Calculated properties

1. cubic Mg₃VO₄ (Pm-3m): PBEsol max. atomic spin moment ms 2.402 μB
2. Ba5Cr5O14 (P-3m1): PBEsol (remark: not the ground state) max. atomic spin moment ms 2.008 μB; vs expt.: ordered moment 1.4 μB (5-layer polytype, for Cr, 5 K, neutron powder diffraction)